Computed values

At the HSE level, ordered Na2AlScTe2.5Se1.5 in Cm shows a calculated band gap of 0.76 eV.
According to HISS, the (100) surface of K2SnBr4 in C2/m (12.4 Å film) has a calculated band gap of 3.86 eV.
According to N12-SX, beta-SrCN2 in R-3m has a calculated band gap of 4.34 eV.
According to HSE, the (110) MnIrCoAl surface in F-43m (4.1-Å-thick slab) has a calculated band gap of 0.00 eV.
At the GGA-PBEsol level, MgPb3SnS5 in R3m shows a calculated band gap of 0.00 eV.
According to HSE, the (11-20) LaYAsSb surface in R3m (8.6-Å-thick slab) has a calculated band gap of 0.29 eV.
According to TASK, ordered ZnAs1.25P0.75 in P1 has a calculated band gap of 1.94 eV.
At the SCAN+rVV10 level, Pb2Mg2As2O8ClF in C2 shows a calculated band gap of 3.50 eV.
According to rMGGAC, Sr2Pd2Ga in Immm has a calculated band gap of 0.00 eV.
At the SCAN level, NaTaO3 in R3c shows a calculated band gap of 3.58 eV. When NaTaO3 (orthorhombic perovskite, Pnma) is measured, the band gap is 4.0 eV.
At the LDA level, LaAg2Zn2 in I4/mmm shows a calculated band gap of 0.00 eV.
According to N12, Hf4PdCu in P4/mmm has a calculated band gap of 0.00 eV.
According to r²SCAN+D3(BJ)-ATM, the (100) Zr2TiO6 surface in P42/mnm (7.1-Å-thick slab) has a calculated band gap of 3.13 eV.
According to HSE12s, Rh5Zn in P4/mmm has a calculated band gap of 0.00 eV.
According to MVS, the (0001) Mg3BN3 surface in P63/m (11.2-Å-thick slab) has a calculated band gap of 2.75 eV.
At the HSE level, the (11-20) FePt2Au surface in R-3m (6.9-Å-thick slab) shows a calculated band gap of 0.00 eV.
At the r²SCAN+SOC level, the (110) Mo2C surface in Pbcn (3.7-Å-thick slab) shows a calculated band gap of 0.00 eV. In experiments on bulk Mo2C (Pbcn), the band gap is 0 eV (a metal, no gap).
According to PBEsol+DMFT, the (11-20) MnSb2O6 surface in P-31m (5.2-Å-thick slab) (remark: doubtful: the cell's symmetry or starting geometry may have kept it from a lower structure) has a calculated band gap of 0.00 eV. In the lab, MnSb2O6 (P321) shows a band gap of 1.78 eV (nanostructure, photoacoustic spectroscopy).
According to TASK, the (11-20) SrMgZn2 surface in R-3m (4.6-Å-thick slab) has a calculated band gap of 0.00 eV.
According to r²SCAN, the (100) SrCuZn2Ga surface in Imm2 (8.5-Å-thick slab) has a calculated band gap of 0.00 eV.
According to r²SCAN+D3(BJ)-ATM, the (11-20) surface of InAl3BAs5 in R3m (3.9 Å film) has a calculated band gap of 1.80 eV.
According to HSE, the (100) surface of Hf2Te in C2/m (7.5 Å film) has a calculated band gap of 0.00 eV.
According to HISS, the (110) SrY4In5 surface in P4/mmm (10.6-Å-thick slab) has a calculated band gap of 0.00 eV.
At the GGA-PBEsol level, an ultrathin sheet of Ti2MoS6 shows a calculated band gap of 0.00 eV.
According to HSE, the (001) Ca5Pt2 surface in C2/c (3.7-Å-thick slab) has a calculated band gap of 0.00 eV.
At the r²SCAN+D4 level, the (010) CsRbAuP surface in Ama2 (7.6-Å-thick slab) shows a calculated band gap of 0.00 eV.
According to HSE, the (10-10) surface of Mg3Sc3Pd2Au in P-62m (18.7 Å film) has a calculated band gap of 0.00 eV.
According to HISS, the (100) Co3Pt4Ni surface in I4/mmm (9.4-Å-thick slab) has a calculated band gap of 0.00 eV.
At the HSE level, the (010) Bi3SbTe2 surface in C2/c (20.9-Å-thick slab) shows a calculated band gap of 0.00 eV.
According to HSE, the (100) Rh2Si surface in Pnma (5.4-Å-thick slab) has a calculated band gap of 0.00 eV.
At the HSE level, the (010) ordered Cd0.4Hg0.6S0.2Te0.8 surface in Cm (9.0-Å-thick slab) shows a calculated band gap of 1.70 eV.
According to HSE, the (100) surface of Sr2Ca2Mg in I4/mmm (6.2 Å film) has a calculated band gap of 0.00 eV.